Simulation summary

Mo<sub>2</sub>W<sub>3</sub>Nb<sub>4</sub> [P-3m1, trigonal] was studied in PBEsol, where its cell volume per atom equals 16.3 Å³ per atom.

orthorhombic NiGe (-3% (001) biaxial strain) was studied in MACE-MPA-0 (machine-learned potential), where its cell volume per atom equals 13.4 Å³ per atom. Experimentally, unstrained NiGe (Pnma) has a volume of 13.40 Å³/atom (diffraction).